First-principles data

1. tetragonal Sr2CaRu3O9 (P4/mmm): r²SCAN+D3(BJ)-ATM atomic volume 12 Å³/atom
2. 6H-carborundum, (11-20) in-plane biaxial strain of -1.2%: DFT-PBEsol atomic volume 10 Å³/atom; vs expt.: unstrained SiC (6-layer polytype, P63mc): volume 10.36 Å³/atom (diffraction)
3. orthorhombic Lu4GdPd2In4 (Pbam): PBE+U atomic volume 24 Å³/atom
4. rhombohedral ordered Ge0.125Si0.875 (R3m), (0001) in-plane biaxial strain of -1.6%: PET-OMat-S (machine-learned potential) atomic volume 20 Å³/atom
5. tetragonal ordered SrZr0.5Ti0.5O3 (P4mm): rigid-ion Morse (force field) (remark: doubtful) atomic volume 13 Å³/atom
6. rhombohedral ScIn2AlO6 (R3): MACE-MPA-0+D3(BJ) (machine-learned potential) atomic volume 11 Å³/atom
7. TaNbSSe3 (P3m1): PBE+D3(BJ) atomic volume 21 Å³/atom
8. orthorhombic ordered ZrSi0.5Ge0.5O4 (Pmmm), (010) in-plane biaxial strain of -0.5%: DFT-PBEsol atomic volume 11 Å³/atom